Relaxed structures from a DFT study of Pt on Hf's site in HfZrO4 (Cmmm)

They can include metastable forms and reference structures, such as a clean host or a free molecule. Learned potentials proposed many of the starting structures, and made any amorphous part.

A periodic cell (Hf11O48PtZr12), relaxed in r2SCAN with forces of up to 0.17 eV/Å left:
72
Lattice="6.855 -6.8707 0 -6.855 -6.8707 0 0 0 -9.7154" pbc="T T T"
O -0.001 -12.44 -8.137
Zr 0.001 -10.317 -8.105
O -3.425 -8.986 -8.095
O 3.427 -8.986 -8.094
O 0.001 -8.197 -8.101
Zr -3.459 -6.871 -8.096
Zr 3.458 -6.872 -8.094
O 0.001 -5.547 -8.101
O -3.425 -4.758 -8.095
O 3.428 -4.759 -8.095
Zr 0 -3.419 -8.107
O 0 -1.304 -8.138
O -1.343 -10.33 -6.481
O 1.345 -10.329 -6.481
Hf -6.854 -6.869 -6.485
O -4.777 -6.872 -6.468
O -2.085 -6.872 -6.488
Hf 0 -6.869 -6.484
O 2.087 -6.872 -6.49
O 4.779 -6.872 -6.469
Hf -3.427 -3.437 -6.479
O -1.342 -3.416 -6.48
O 1.344 -3.417 -6.481
Hf 3.428 -3.437 -6.479
O 0.001 -12.425 -4.86
Zr 0.001 -10.31 -4.858
O -3.415 -8.985 -4.858
O 3.416 -8.984 -4.858
O 0.001 -8.195 -4.859
Zr -3.412 -6.872 -4.857
Zr 3.413 -6.872 -4.857
O 0.001 -5.549 -4.858
O -3.414 -4.76 -4.858
O 3.415 -4.76 -4.858
Zr 0.001 -3.43 -4.857
O 0.001 -1.319 -4.858
O -1.342 -10.328 -3.236
O 1.344 -10.33 -3.236
O -4.778 -6.871 -3.247
O -2.085 -6.873 -3.227
Hf 0.002 -6.874 -3.234
O 2.086 -6.872 -3.229
O 4.778 -6.872 -3.248
Hf -3.427 -3.437 -3.237
O -1.343 -3.416 -3.235
O 1.344 -3.416 -3.235
Hf 3.429 -3.438 -3.237
Hf 0 -0.003 -3.226
O 0.001 -12.439 -1.579
Zr 0 -10.317 -1.61
O -3.425 -8.986 -1.622
O 3.425 -8.986 -1.622
O 0.001 -8.197 -1.616
Zr -3.456 -6.872 -1.621
Zr 3.46 -6.872 -1.618
O 0.001 -5.547 -1.616
O -3.424 -4.759 -1.622
O 3.426 -4.758 -1.621
Zr 0 -3.43 -1.609
O 0.002 -1.306 -1.579
O -1.346 -10.3 0
O 1.347 -10.3 0
O -4.827 -6.872 0
O -2.106 -6.873 0
Hf 0.001 -6.871 0.001
O 2.108 -6.872 0.001
O 4.829 -6.872 -0.001
Hf -3.428 -3.437 -0.001
O -1.347 -3.443 -0.001
O 1.349 -3.444 -0.001
Hf 3.428 -3.437 0
Pt 0.001 -0.002 -0.001

A periodic cell (Hf11O48PtZr12, charge +2, atomic moments summing to 1.8 μB), relaxed in r2SCAN with forces of up to 0.13 eV/Å left:
72
Lattice="6.855 -6.8707 0 -6.855 -6.8707 0 0 0 -9.7154" pbc="T T T"
O 0 -12.47 -8.188
O 0.001 -1.274 -8.188
Zr 0.001 -10.27 -8.11
O -3.432 -8.977 -8.101
O 3.434 -8.977 -8.1
O 0.001 -8.189 -8.097
Zr -3.404 -6.872 -8.071
Zr 3.406 -6.872 -8.069
O 0.001 -5.555 -8.097
O -3.432 -4.767 -8.101
O 3.434 -4.767 -8.1
Zr 0 -3.473 -8.11
O -1.339 -10.344 -6.488
O 1.338 -10.346 -6.488
O -4.788 -6.872 -6.49
O -2.089 -6.872 -6.478
Hf 0 -6.872 -6.469
O 2.09 -6.872 -6.476
O 4.791 -6.872 -6.488
Hf -3.427 -3.437 -6.479
O -1.339 -3.4 -6.488
O 1.338 -3.399 -6.488
Hf 3.428 -3.437 -6.478
Hf 0.001 -0.001 -6.454
O 0.001 -12.434 -4.858
Zr 0.001 -10.303 -4.858
O -3.408 -8.982 -4.858
O 3.409 -8.982 -4.859
O 0.001 -8.197 -4.858
Zr -3.446 -6.872 -4.858
Zr 3.447 -6.872 -4.857
O 0.001 -5.548 -4.858
O -3.408 -4.762 -4.858
O 3.409 -4.762 -4.858
Zr 0.001 -3.441 -4.858
O 0.001 -1.311 -4.858
Hf 0 -0.002 -3.262
O -1.337 -10.345 -3.228
O 1.34 -10.344 -3.228
O -4.789 -6.872 -3.227
O -2.088 -6.872 -3.24
Hf 0.002 -6.872 -3.248
O 2.09 -6.872 -3.238
O 4.79 -6.872 -3.226
Hf -3.426 -3.437 -3.238
O -1.337 -3.399 -3.228
O 1.34 -3.4 -3.228
Hf 3.429 -3.437 -3.237
Zr 0.001 -10.27 -1.607
O -3.432 -8.977 -1.616
O 3.433 -8.977 -1.616
O 0.001 -8.189 -1.619
Zr -3.404 -6.872 -1.647
Zr 3.406 -6.872 -1.645
O 0.001 -5.555 -1.619
O -3.432 -4.767 -1.616
O 3.433 -4.767 -1.616
Zr 0.001 -3.474 -1.607
O 0.001 -12.469 -1.528
O 0.001 -1.275 -1.528
O -1.343 -10.3 -0.001
O 1.345 -10.3 0
O -4.894 -6.872 0
O -2.106 -6.872 -0.001
Hf 0.001 -6.872 0
O 2.108 -6.872 0
O 4.896 -6.872 -0.001
Hf -3.427 -3.437 -0.001
O -1.343 -3.443 0
O 1.345 -3.444 0
Hf 3.428 -3.437 -0.001
Pt 0.001 -0.002 -0.001

A periodic cell (Hf11O48PtZr12, charge -2), relaxed in r2SCAN with forces of up to 0.24 eV/Å left:
72
Lattice="6.855 -6.8707 0 -6.855 -6.8707 0 0 0 -9.7154" pbc="T T T"
O -1.35 -10.284 -9.714
O 1.352 -10.284 -9.712
O -4.792 -6.871 -9.713
O 2.102 -6.872 -9.714
Pt 0 0 -9.714
Zr 0 -10.26 -8.094
O -3.445 -8.975 -8.116
O 3.448 -8.975 -8.116
O 0 -8.141 -8.094
Zr -3.474 -6.857 -8.105
Zr 3.481 -6.856 -8.105
O -0.001 -5.526 -8.103
O -3.454 -4.742 -8.079
O 3.457 -4.742 -8.078
Zr 0 -3.393 -8.099
O -0.002 -1.31 -8.109
O -0.003 -12.107 -7.562
Hf -3.42 -10.266 -6.474
Hf 3.421 -10.267 -6.474
Hf -6.852 -6.871 -6.513
O -4.76 -6.919 -6.471
O -2.088 -6.868 -6.485
Hf 0.002 -6.858 -6.468
O 2.091 -6.867 -6.485
O 4.762 -6.919 -6.469
O -1.344 -3.429 -6.481
O 1.346 -3.428 -6.482
O -1.384 -10.104 -6.43
O 1.386 -10.107 -6.431
Zr 0 -10.355 -4.887
Zr -3.414 -6.872 -4.859
Zr 3.416 -6.872 -4.859
O -0.001 -5.56 -4.87
O -3.478 -4.761 -4.895
O 3.484 -4.761 -4.896
O -0.001 -1.333 -4.886
O 0.002 -12.412 -4.827
O -3.481 -8.982 -4.82
O 3.481 -8.982 -4.821
O 0.001 -8.185 -4.846
Zr 0.002 -3.394 -4.832
O -1.382 -3.632 -3.283
O 1.385 -3.639 -3.287
O -1.346 -10.315 -3.236
O 1.347 -10.314 -3.237
O -2.09 -6.877 -3.23
Hf -0.001 -6.891 -3.247
O 2.09 -6.877 -3.232
O -4.76 -6.824 -3.248
O 4.762 -6.828 -3.245
Hf -3.419 -3.475 -3.243
Hf 3.421 -3.477 -3.243
Hf -0.001 -0.006 -3.206
O 0.013 -1.633 -2.144
O 0.003 -12.434 -1.608
Zr 0.002 -10.355 -1.623
O -3.455 -9.002 -1.637
O 3.454 -9.002 -1.637
O 0.002 -8.218 -1.611
Zr -3.482 -6.887 -1.61
Zr 3.474 -6.887 -1.611
O 0.002 -5.606 -1.623
O -3.448 -4.769 -1.601
O 3.448 -4.769 -1.601
Zr 0.002 -3.484 -1.62
O -2.101 -6.871 -0.002
Hf 0 -6.871 0
O 4.792 -6.871 -0.002
O -1.352 -3.461 -0.005
O 1.354 -3.462 -0.002
Hf -3.427 -3.437 0
Hf 3.428 -3.437 0

A periodic cell (Hf11O48PtZr12, charge -2, atomic moments summing to 1.9 μB), relaxed in r2SCAN with forces of up to 0.17 eV/Å left:
72
Lattice="6.855 -6.8707 0 -6.855 -6.8707 0 0 0 -9.7154" pbc="T T T"
Zr 0.01 -10.325 -8.092
O -3.425 -8.992 -8.093
O 3.445 -8.992 -8.093
O 0.01 -8.185 -8.093
Zr -3.445 -6.872 -8.112
Zr 3.468 -6.872 -8.112
O 0.009 -5.559 -8.093
O -3.424 -4.752 -8.093
O 3.446 -4.752 -8.093
Zr 0.01 -3.418 -8.092
O 0.009 -12.322 -7.924
O 0.01 -1.422 -7.926
Hf -3.417 -10.307 -6.474
O -1.348 -10.252 -6.462
O 1.37 -10.252 -6.462
Hf -6.843 -6.872 -6.495
O -4.749 -6.872 -6.468
O -2.067 -6.872 -6.473
Hf 0.011 -6.872 -6.48
O 2.09 -6.872 -6.473
O 4.771 -6.873 -6.468
O -1.348 -3.491 -6.462
O 1.37 -3.492 -6.462
Hf -3.417 -3.437 -6.474
O 0.011 -12.4 -4.858
Zr 0.01 -10.317 -4.859
O -3.445 -8.984 -4.858
O 3.465 -8.984 -4.858
O 0.011 -8.191 -4.858
Zr -3.401 -6.873 -4.859
Zr 3.422 -6.872 -4.858
O 0.01 -5.553 -4.858
O -3.444 -4.76 -4.858
O 3.465 -4.76 -4.858
Zr 0.011 -3.427 -4.858
O 0.011 -1.344 -4.858
O -1.348 -10.252 -3.254
O 1.369 -10.253 -3.255
O -1.349 -3.492 -3.254
O 1.37 -3.493 -3.254
Hf -3.416 -10.308 -3.243
Hf -6.845 -6.872 -3.221
O -4.749 -6.871 -3.248
O -2.068 -6.872 -3.243
Hf 0.011 -6.872 -3.236
O 2.089 -6.872 -3.243
O 4.771 -6.872 -3.248
Hf -3.416 -3.437 -3.242
O 0.011 -12.322 -1.791
O 0.012 -1.422 -1.792
Zr 0.011 -10.325 -1.624
O -3.425 -8.992 -1.623
O 3.444 -8.992 -1.623
O 0.011 -8.185 -1.623
Zr -3.447 -6.873 -1.604
Zr 3.466 -6.872 -1.604
O 0.01 -5.559 -1.623
O -3.425 -4.753 -1.623
O 3.445 -4.752 -1.622
Zr 0.011 -3.419 -1.623
Hf -3.417 -10.307 0
O -1.34 -10.289 -0.001
O 1.361 -10.29 0
Pt -6.843 -6.872 0
O -4.687 -6.871 0.001
O -2.06 -6.872 -0.001
Hf 0.01 -6.872 0
O 2.081 -6.872 0
O 4.709 -6.872 -0.001
O -1.34 -3.454 -0.001
O 1.361 -3.454 0
Hf -3.417 -3.437 0

A periodic cell (Hf11O48PtZr12, charge -4), relaxed in r2SCAN with forces of up to 0.21 eV/Å left:
72
Lattice="6.855 -6.8707 0 -6.855 -6.8707 0 0 0 -9.7154" pbc="T T T"
Hf -3.441 -10.268 -9.708
Hf 3.418 -10.292 -9.713
O 1.353 -10.249 -9.702
O -1.386 -10.106 -9.659
O -1.362 -3.454 -9.703
O 1.345 -3.458 -9.712
O 4.686 -6.989 -9.495
Zr -0.008 -10.339 -8.081
O -3.494 -9 -8.061
O 3.389 -9.014 -8.059
O 0.044 -8.178 -8.066
Zr -3.552 -6.882 -8.146
Zr 3.314 -6.9 -8.069
O 0.011 -5.575 -8.107
O -3.457 -4.76 -8.11
O 3.43 -4.763 -8.114
Zr 0.004 -3.395 -8.095
O -0.001 -12.284 -7.883
O 0.022 -1.48 -7.827
O -1.369 -10.232 -6.453
O -4.772 -6.854 -6.45
O -2.096 -6.872 -6.509
Hf -0.053 -6.856 -6.474
O 4.714 -6.866 -6.47
Hf 6.814 -6.869 -6.548
O -1.375 -3.56 -6.459
Hf -3.434 -3.481 -6.466
Hf 3.424 -3.47 -6.473
O 1.357 -10.248 -6.439
O 2.029 -6.865 -6.423
O 1.362 -3.561 -6.443
O 0.002 -12.401 -4.857
O -3.437 -9.013 -4.869
O 3.469 -9.001 -4.884
O -0.042 -8.195 -4.862
Zr -3.39 -6.889 -4.864
O 3.469 -4.774 -4.851
Zr -0.011 -3.405 -4.854
O 0.001 -1.355 -4.87
Zr 0.008 -10.343 -4.841
Zr 3.394 -6.883 -4.835
O -0.015 -5.571 -4.841
O -3.488 -4.77 -4.828
O 4.778 -6.936 -3.35
O 1.366 -10.105 -3.284
O -4.715 -7.005 -3.32
O 1.363 -3.593 -3.288
O -1.379 -3.544 -3.273
O -1.367 -10.335 -3.224
Hf 3.415 -10.274 -3.234
Hf -6.831 -6.892 -3.198
O -2.064 -6.876 -3.238
Hf 0.024 -6.893 -3.228
O 2.114 -6.875 -3.195
Hf 3.399 -3.438 -3.239
O 0.658 -12.212 -1.992
O 0.1 -1.574 -1.976
Zr -0.029 -10.354 -1.595
O -3.444 -8.992 -1.64
O 3.5 -8.967 -1.607
O -0.003 -8.217 -1.625
Zr -3.531 -6.852 -1.602
Zr 3.632 -6.825 -1.573
O -0.009 -5.598 -1.615
O -3.421 -4.73 -1.623
O 3.374 -4.735 -1.601
Zr -0.011 -3.451 -1.618
Pt -0.691 -12.95 -0.723
O -4.698 -6.904 -0.017
O -2.082 -6.889 -0.004
Hf -0.014 -6.909 -0.002
O 2.073 -6.887 -0.038

A periodic cell (Hf11O48PtZr12, charge -3, atomic moments summing to 0.9 μB), relaxed in r2SCAN with forces of up to 0.19 eV/Å left:
72
Lattice="6.855 -6.8707 0 -6.855 -6.8707 0 0 0 -9.7154" pbc="T T T"
O -1.349 -3.473 -9.713
O 1.361 -3.473 -9.712
Zr 0.005 -10.268 -8.103
O -3.446 -8.983 -8.11
O 3.459 -8.983 -8.11
O 0.006 -8.15 -8.09
Zr -3.472 -6.862 -8.117
Zr 3.487 -6.862 -8.117
O 0.004 -5.544 -8.097
O -3.45 -4.743 -8.081
O 3.463 -4.743 -8.081
Zr 0.005 -3.397 -8.077
O 0.006 -1.394 -7.991
O 0.009 -12.112 -7.573
Hf -3.418 -10.276 -6.472
Hf 3.429 -10.277 -6.472
O -4.753 -6.909 -6.466
O -2.077 -6.87 -6.473
Hf 0.006 -6.856 -6.469
O 2.09 -6.87 -6.474
O 4.765 -6.908 -6.465
O -1.349 -3.476 -6.459
O 1.361 -3.476 -6.46
Hf 0.007 -0.014 -6.52
O -1.381 -10.112 -6.436
O 1.393 -10.11 -6.435
Zr 0.006 -10.351 -4.893
Zr -3.407 -6.874 -4.859
Zr 3.42 -6.874 -4.858
O 0.007 -5.56 -4.869
O -3.486 -4.762 -4.888
O 3.498 -4.762 -4.889
O 0.007 -1.338 -4.887
O 0.005 -12.408 -4.83
O -3.486 -8.985 -4.827
O 3.498 -8.985 -4.827
O 0.006 -8.186 -4.848
Zr 0.006 -3.392 -4.823
O -1.35 -10.269 -3.257
O 1.362 -10.27 -3.257
O -4.753 -6.836 -3.25
O -1.381 -3.639 -3.28
O 1.393 -3.639 -3.28
Hf 0.005 -13.733 -3.194
O -2.078 -6.876 -3.242
Hf 0.005 -6.888 -3.248
O 2.089 -6.875 -3.243
O 4.765 -6.837 -3.25
Hf -3.416 -3.469 -3.243
Hf 3.429 -3.47 -3.244
O 0.006 -1.639 -2.15
O 0.005 -12.347 -1.728
Zr 0.006 -10.344 -1.638
O -3.451 -9.004 -1.635
O 3.462 -9.004 -1.635
O 0.007 -8.201 -1.619
Zr -3.474 -6.885 -1.599
Zr 3.484 -6.885 -1.598
O 0.006 -5.596 -1.625
O -3.446 -4.764 -1.605
O 3.458 -4.763 -1.605
Zr 0.006 -3.48 -1.611
Hf -3.421 -10.308 0
O -1.349 -10.272 -0.002
O 1.361 -10.272 -0.002
Pt -6.848 -6.871 -0.006
O -4.713 -6.871 0.001
O -2.069 -6.874 0
Hf 0.006 -6.873 0.001
O 2.081 -6.874 0
O 4.727 -6.872 -0.002
Hf -3.421 -3.438 0

A periodic cell (Hf11O48PtZr12, charge -1, atomic moments summing to 0.9 μB), relaxed in r2SCAN with forces of up to 0.20 eV/Å left:
72
Lattice="6.855 -6.8707 0 -6.855 -6.8707 0 0 0 -9.7154" pbc="T T T"
O -1.349 -10.294 -9.713
O 1.351 -10.294 -9.712
O -4.803 -6.872 -9.714
Zr 0 -10.301 -8.095
O -3.432 -8.982 -8.103
O 3.435 -8.982 -8.103
O 0 -8.168 -8.096
Zr -3.464 -6.866 -8.101
Zr 3.469 -6.866 -8.101
O 0 -5.536 -8.101
O -3.437 -4.752 -8.087
O 3.44 -4.752 -8.087
Zr 0 -3.409 -8.108
O 0 -1.31 -8.125
O -0.002 -12.304 -7.898
Hf -3.423 -10.29 -6.477
Hf 3.424 -10.291 -6.477
O -1.356 -10.241 -6.457
O 1.358 -10.242 -6.458
Hf -6.853 -6.87 -6.496
O -4.769 -6.897 -6.466
O -2.085 -6.872 -6.486
Hf 0.001 -6.866 -6.481
O 2.087 -6.871 -6.487
O 4.771 -6.897 -6.466
O -1.345 -3.421 -6.484
O 1.347 -3.422 -6.485
O 0.001 -12.411 -4.869
Zr 0.001 -10.319 -4.86
O 0.001 -8.19 -4.855
Zr -3.411 -6.872 -4.857
Zr 3.413 -6.872 -4.858
O 0.001 -5.554 -4.861
O -3.437 -4.76 -4.874
O 3.439 -4.76 -4.874
Zr 0.001 -3.425 -4.856
O -3.438 -8.984 -4.842
O 3.439 -8.984 -4.842
O 0 -1.332 -4.846
O -4.769 -6.847 -3.25
O -1.356 -3.502 -3.258
O 1.358 -3.503 -3.259
O -1.345 -10.322 -3.231
O 1.347 -10.323 -3.232
O -2.086 -6.873 -3.229
Hf 0 -6.879 -3.235
O 2.087 -6.872 -3.231
O 4.771 -6.847 -3.25
Hf -3.422 -3.453 -3.239
Hf 3.425 -3.454 -3.239
Hf 0 -0.003 -3.22
O 0.004 -1.44 -1.817
O 0.002 -12.434 -1.591
Zr 0.002 -10.335 -1.608
O -3.438 -8.992 -1.629
O 3.438 -8.992 -1.629
O 0.001 -8.208 -1.615
Zr -3.468 -6.878 -1.615
Zr 3.466 -6.878 -1.615
O 0.002 -5.576 -1.621
O -3.433 -4.762 -1.613
O 3.433 -4.762 -1.613
Zr 0.002 -3.443 -1.621
O -2.102 -6.872 -0.001
Hf 0.001 -6.872 0
O 2.104 -6.872 0
O 4.805 -6.872 -0.002
O -1.349 -3.45 -0.004
O 1.351 -3.451 -0.003
Hf -3.427 -3.437 -0.001
Hf 3.428 -3.437 -0.001
Pt 0.001 -0.002 -0.001

A periodic cell (Hf11O48PtZr12, charge +1, atomic moments summing to 0.9 μB), relaxed in r2SCAN with forces of up to 0.10 eV/Å left:
72
Lattice="6.855 -6.8707 0 -6.855 -6.8707 0 0 0 -9.7154" pbc="T T T"
O 0 -12.45 -8.16
O 0 -1.294 -8.159
Zr 0.001 -10.299 -8.108
O -3.434 -8.98 -8.099
O 3.435 -8.98 -8.099
O 0.001 -8.194 -8.1
Zr -3.428 -6.872 -8.077
Zr 3.428 -6.872 -8.075
O 0.001 -5.55 -8.099
O -3.434 -4.765 -8.099
O 3.435 -4.765 -8.099
Zr 0 -3.444 -8.109
O -1.342 -10.332 -6.484
O 1.342 -10.333 -6.484
O -4.78 -6.872 -6.474
O -2.087 -6.872 -6.485
Hf 0.001 -6.871 -6.476
O 2.088 -6.872 -6.485
O 4.783 -6.872 -6.474
Hf -3.427 -3.436 -6.478
O -1.341 -3.412 -6.484
O 1.342 -3.411 -6.484
Hf 3.428 -3.437 -6.478
Hf 0.001 0 -6.473
O 0.001 -12.428 -4.858
Zr 0.001 -10.307 -4.858
O -3.411 -8.984 -4.858
O 3.412 -8.984 -4.858
O 0.001 -8.194 -4.858
Zr -3.427 -6.872 -4.858
Zr 3.429 -6.872 -4.858
O 0.001 -5.55 -4.858
O -3.41 -4.76 -4.858
O 3.412 -4.76 -4.858
Zr 0.001 -3.436 -4.858
O 0.001 -1.316 -4.858
O -1.341 -10.333 -3.232
O 1.343 -10.332 -3.232
O -4.781 -6.872 -3.242
O -2.086 -6.872 -3.231
Hf 0.001 -6.872 -3.24
O 2.089 -6.872 -3.231
O 4.782 -6.872 -3.242
Hf -3.426 -3.437 -3.238
O -1.341 -3.411 -3.232
O 1.343 -3.412 -3.232
Hf 3.429 -3.436 -3.238
Hf 0.001 -0.001 -3.242
O 0.001 -12.45 -1.557
Zr 0.001 -10.299 -1.608
O -3.434 -8.98 -1.617
O 3.435 -8.98 -1.617
O 0.001 -8.194 -1.617
Zr -3.426 -6.872 -1.641
Zr 3.43 -6.872 -1.639
O 0.001 -5.55 -1.617
O -3.434 -4.765 -1.617
O 3.435 -4.765 -1.617
Zr 0.001 -3.445 -1.607
O 0.001 -1.294 -1.558
O -1.346 -10.299 -0.001
O 1.348 -10.299 0
O -4.876 -6.872 -0.001
O -2.111 -6.872 -0.001
Hf 0.001 -6.872 0
O 2.113 -6.872 0
O 4.878 -6.872 0
Hf -3.427 -3.437 -0.001
O -1.347 -3.445 -0.001
O 1.348 -3.446 0
Hf 3.428 -3.437 0
Pt 0.001 -0.003 -0.001

A periodic cell (Hf23O96PtZr24), relaxed in r2SCAN:
144
Lattice="-13.71 0 0 -6.855 -6.8707 9.7154 -6.855 6.8707 9.7154" pbc="T T T"
O -11.675 0.001 0.001
O -8.959 0.001 0.001
Hf -6.855 0.001 0.001
O -4.751 0.001 0
O -2.035 0.001 0
Pt 0 0 0.001
Zr -10.307 0 1.621
Zr -3.404 0.001 1.621
O -15.789 0 3.242
Hf -13.71 0.001 3.218
O -11.632 0.001 3.242
O -8.94 0 3.231
Hf -6.855 0.001 3.238
O -4.77 0.001 3.23
O -13.71 -1.32 4.84
O -13.711 1.321 4.84
Zr -13.71 -3.432 4.853
Zr -6.855 -3.438 4.864
O -10.276 -2.112 4.859
O -3.435 -2.112 4.859
O -6.855 -1.323 4.859
Zr -10.276 0.001 4.857
Zr -3.435 0 4.857
O -6.855 1.325 4.859
O -10.276 2.113 4.859
O -3.434 2.113 4.859
Zr -6.855 3.439 4.864
O -8.2 -3.452 6.484
O -5.51 -3.452 6.484
Hf -17.136 -3.436 6.478
O -15.054 -3.433 6.474
O -12.366 -3.433 6.474
Hf -10.284 -3.435 6.478
O -15.792 0 6.472
Hf -13.71 0 6.465
O -11.629 0.001 6.472
O -8.936 0 6.479
Hf -6.855 0 6.48
O -4.774 0.001 6.479
Hf -17.136 3.437 6.478
O -15.054 3.434 6.473
O -12.366 3.433 6.474
Hf -10.284 3.436 6.478
O -8.2 3.454 6.484
O -5.51 3.454 6.484
O -6.855 -5.561 8.133
O -13.71 -5.548 8.1
O -17.132 -4.756 8.096
O -10.288 -4.755 8.096
Zr -13.71 -3.431 8.095
Zr -6.855 -3.44 8.107
O -17.134 -2.112 8.095
O -10.287 -2.112 8.095
O -13.71 -1.319 8.091
O -6.855 -1.324 8.097
Zr -17.134 0 8.096
Zr -10.287 0.001 8.096
O -13.71 1.32 8.091
O -6.855 1.325 8.097
O -17.134 2.113 8.095
O -10.286 2.113 8.096
Zr -13.71 3.432 8.094
Zr -6.855 3.442 8.107
O -17.132 4.757 8.096
O -10.289 4.757 8.095
O -13.71 5.549 8.1
O -6.855 5.562 8.133
O -19.217 -3.421 9.716
Hf -17.136 -3.436 9.716
O -15.054 -3.431 9.716
O -12.366 -3.432 9.716
Hf -10.284 -3.436 9.716
O -8.203 -3.42 9.716
O -18.481 0.001 9.716
O -15.79 0 9.716
Hf -13.71 0.001 9.716
O -11.63 0.001 9.716
O -8.939 0 9.716
Hf -6.855 0.001 9.716
O -19.217 3.421 9.716
Hf -17.136 3.437 9.716
O -15.054 3.433 9.716
O -12.366 3.433 9.716
Hf -10.284 3.437 9.716
O -8.203 3.422 9.716
O -20.565 -5.56 11.299
O -13.71 -5.548 11.332
O -17.131 -4.756 11.336
O -10.288 -4.756 11.336
Zr -20.565 -3.44 11.325
Zr -13.71 -3.431 11.337
O -17.134 -2.112 11.336
O -10.286 -2.112 11.336
O -20.565 -1.324 11.334
O -13.71 -1.319 11.34
Zr -17.133 0 11.336
Zr -10.286 0 11.335
O -20.565 1.324 11.335
O -13.71 1.321 11.34
O -17.134 2.113 11.336
O -10.286 2.113 11.337
Zr -20.565 3.441 11.325
Zr -13.71 3.432 11.337
O -17.132 4.756 11.336
O -10.288 4.757 11.336
O -13.71 5.549 11.332
O -20.565 5.561 11.299
O -21.91 -3.452 12.948
O -19.22 -3.452 12.948
O -21.91 3.453 12.948
O -19.22 3.452 12.948
Hf -17.136 -3.436 12.954
O -15.054 -3.432 12.958
O -12.366 -3.433 12.958
Hf -10.284 -3.436 12.954
O -22.646 0 12.953
Hf -20.565 0 12.951
O -18.484 0 12.952
O -15.791 0 12.96
Hf -13.71 0.001 12.966
O -11.628 0.001 12.96
Hf -17.136 3.437 12.954
O -15.054 3.434 12.958
O -12.366 3.434 12.958
Hf -10.284 3.437 12.954
Zr -20.565 -3.438 14.567
O -23.986 -2.112 14.573
O -17.144 -2.112 14.573
O -20.565 -1.324 14.573
O -13.709 -1.32 14.591
Zr -23.986 0 14.575
Zr -17.144 0 14.574
O -20.565 1.324 14.573
O -13.71 1.321 14.591
O -23.986 2.113 14.573
O -17.144 2.113 14.573
O -22.651 0.001 16.202
Hf -20.565 0 16.194
O -18.48 0.001 16.2
O -15.789 0 16.19
Hf -13.71 0 16.215
O -11.631 0.001 16.19
Zr -24.017 0 17.811
Zr -17.114 0 17.812

A periodic cell (Hf23O96PtZr24, charge +2, atomic moments summing to 1.8 μB), relaxed in r2SCAN:
144
Lattice="-13.71 0 0 -6.855 -6.8707 9.7154 -6.855 6.8707 9.7154" pbc="T T T"
O -11.755 0 0
O -8.968 0 0
Hf -6.855 0 0
O -4.742 0 0
O -1.955 0 0
Pt 0 0 0
Zr -10.255 0.001 1.655
Zr -3.454 0.001 1.655
O -15.778 0 3.228
O -11.642 0.001 3.227
O -8.944 0.001 3.238
Hf -6.855 0.001 3.233
O -4.766 0.001 3.238
Hf -13.71 -0.004 3.288
Zr -6.855 -3.431 4.857
O -10.276 -2.111 4.863
O -3.435 -2.111 4.863
O -13.71 -1.318 4.854
O -6.855 -1.322 4.857
Zr -17.127 0 4.881
Zr -10.292 0 4.881
O -13.71 1.316 4.852
O -6.855 1.323 4.859
O -10.274 2.111 4.863
O -3.435 2.111 4.863
Zr -13.71 3.437 4.859
Zr -6.855 3.434 4.857
O -8.193 -3.472 6.49
O -5.516 -3.472 6.49
Hf -17.136 -3.438 6.477
O -15.056 -3.438 6.475
O -12.364 -3.439 6.475
Hf -10.283 -3.438 6.477
O -15.789 0 6.481
Hf -13.71 0.001 6.5
O -11.631 0.001 6.481
O -8.936 -0.002 6.475
Hf -6.855 -0.002 6.462
O -4.774 -0.001 6.475
Hf -17.135 3.438 6.477
O -15.056 3.438 6.475
O -12.364 3.437 6.475
Hf -10.285 3.438 6.477
O -8.193 3.475 6.491
O -5.516 3.474 6.491
O -13.71 -5.554 8.098
O -17.148 -4.769 8.104
O -10.272 -4.769 8.104
Zr -13.71 -3.435 8.097
Zr -6.855 -3.397 8.107
O -17.143 -2.115 8.093
O -10.277 -2.115 8.093
O -13.71 -1.323 8.097
O -6.855 -1.323 8.096
Zr -17.138 0 8.104
Zr -10.282 0 8.104
O -13.71 1.323 8.097
O -6.855 1.321 8.095
O -17.142 2.115 8.093
O -10.277 2.115 8.093
Zr -13.71 3.435 8.098
Zr -6.855 3.392 8.108
O -17.147 4.768 8.104
O -10.274 4.768 8.104
O -13.71 5.554 8.098
O -6.855 -5.598 8.183
O -6.855 5.601 8.186
O -19.222 -3.433 9.717
Hf -17.132 -3.431 9.716
O -15.056 -3.438 9.715
O -12.364 -3.439 9.716
Hf -10.288 -3.431 9.716
O -8.198 -3.433 9.716
O -18.49 0 9.715
O -15.793 0 9.716
Hf -13.71 0 9.716
O -11.628 0 9.715
O -8.93 0 9.716
Hf -6.855 0 9.716
O -19.222 3.433 9.715
Hf -17.132 3.431 9.716
O -15.056 3.439 9.716
O -12.364 3.438 9.716
Hf -10.288 3.431 9.715
O -8.198 3.433 9.714
O -20.565 -5.601 11.245
O -20.565 5.598 11.249
O -13.71 -5.554 11.333
O -17.146 -4.768 11.328
O -10.273 -4.768 11.328
Zr -20.565 -3.391 11.323
Zr -13.71 -3.435 11.333
O -17.143 -2.115 11.338
O -10.278 -2.115 11.338
O -20.565 -1.321 11.336
O -13.71 -1.323 11.334
Zr -17.138 0 11.327
Zr -10.282 0 11.327
O -20.565 1.323 11.335
O -13.71 1.323 11.334
O -17.143 2.115 11.338
O -10.277 2.115 11.338
Zr -20.565 3.397 11.324
Zr -13.71 3.435 11.334
O -17.148 4.769 11.328
O -10.272 4.769 11.327
O -13.71 5.554 11.334
O -21.904 -3.473 12.94
O -19.227 -3.474 12.94
Hf -13.71 -0.001 12.931
O -21.904 3.472 12.941
O -19.227 3.472 12.941
Hf -17.136 -3.438 12.954
O -15.056 -3.437 12.956
O -12.364 -3.438 12.956
Hf -10.285 -3.438 12.954
O -22.646 0.001 12.956
Hf -20.565 0.002 12.969
O -18.484 0.002 12.956
O -15.789 -0.001 12.95
O -11.631 0 12.95
Hf -17.137 3.438 12.955
O -15.056 3.439 12.956
O -12.364 3.438 12.956
Hf -10.284 3.438 12.954
Zr -10.293 0 14.55
O -23.985 -2.111 14.568
O -17.146 -2.111 14.568
O -20.565 -1.324 14.572
O -13.71 -1.316 14.579
Zr -17.128 0 14.55
O -20.565 1.323 14.574
O -13.71 1.318 14.577
O -23.985 2.111 14.568
O -17.144 2.111 14.568
Zr -20.565 3.431 14.575
Hf -13.71 0.005 16.144
O -22.654 -0.001 16.193
Hf -20.565 -0.001 16.198
O -18.476 -0.001 16.193
O -15.778 0 16.204
O -11.642 0 16.203
Zr -23.966 -0.001 17.776
Zr -17.165 -0.001 17.776
